MS2 run on TiSiO4 [#13] finished: average volume per atom = 9.9 Å³ per atom
r2SCAN run on Al8In2P5Sb5 [#8], ε_[010] = +4.5%, uniaxial finished: average volume per atom = 26.1 Å³ per atom
PET-OMat-S (machine-learned potential) run on double perovskite NiSr2TeO6 [#12] finished: average volume per atom = 12.9 Å³ per atom [experiment: volume = 12.34 Å³/atom (diffraction)]
PET-OMat-S (machine-learned potential) run on In [#194] finished: average volume per atom = 27.6 Å³ per atom [experiment: In (I4/mmm): volume = 26.02 Å³/atom (diffraction)]
PET-MAD-S 1.6 (machine-learned potential) run on LiAuSb [F-43m] finished: average volume per atom = 21.6 Å³ per atom
PBEsol run on PtMnAs [#216], ferromagnetically ordered finished: average volume per atom = 17.3 Å³ per atom
PBE run on GaInLa [#187] finished: average volume per atom = 27.0 Å³ per atom
MACE-MPA-0 (machine-learned potential) run on Rh2P [Fm-3m] finished: average volume per atom = 14.0 Å³ per atom [experiment: volume = 13.85 Å³/atom (diffraction)]
PBEsol run on In3GaAl2Sb6 [P-4m2] finished: average volume per atom = 31.7 Å³ per atom
optB88-vdW run on PbSiP2 [P3m1] finished: average volume per atom = 27.1 Å³ per atom
SevenNet-0 (machine-learned potential) run on Zn5MgO6 [#146] finished: average volume per atom = 12.4 Å³ per atom
SevenNet-l3i5 (machine-learned potential) run on Al2GaInS5O [#1], (001) plane strained biaxially by +3% finished: average volume per atom = 20.4 Å³ per atom
PET-OMat-S (machine-learned potential) run on InLi2LaO4 [#12], P = 10 GPa finished: average volume per atom = 11.7 Å³ per atom
PBE+U run on CrRuSr4O8 [#65] finished: average volume per atom = 13.9 Å³ per atom
PBE+D3(BJ) run on 1T-SnSe2 finished: average volume per atom = 25.6 Å³ per atom [experiment: volume = 25.73 Å³/atom (diffraction)]
r2SCAN run on Nb4C3N [Fmm2] finished: average volume per atom = 11.4 Å³ per atom
MACE-MPA-0 (machine-learned potential) run on BiZrLaKO6 [#216] finished: average volume per atom = 15.5 Å³ per atom
PBEsol run on Sn4SSe2Te [#8] finished: average volume per atom = 26.7 Å³ per atom
revPBE run on Sr4As2O [#139], ε_[110] = +1.5%, uniaxial finished: average volume per atom = 29.1 Å³ per atom
PET-MAD-S 1.6 (machine-learned potential) run on Zn3Cd2S3Se2 [#160] finished: average volume per atom = 23.0 Å³ per atom
r2SCAN+rVV10 run on Co [#139] (remark: doubtful: it relaxed to a cell whose proportions differ from the given one's by over 8%) finished: average volume per atom = 10.9 Å³ per atom [experiment: Co (Fm-3m): volume = 11.13 Å³/atom (diffraction)]
PBE run on WZrCo2O8 [#38] (remark: not the ground state) finished: average volume per atom = 14.1 Å³ per atom
PBEsol run on SnPdPtSi [#26], (010) plane strained biaxially by -1.5% finished: average volume per atom = 17.0 Å³ per atom
PBEsol run on Cu2NiSn [Amm2], -1% biaxial strain in the (001) plane finished: average volume per atom = 13.2 Å³ per atom [experiment: unstrained Cu2NiSn (Fm-3m): volume = 13.26 Å³/atom (diffraction)]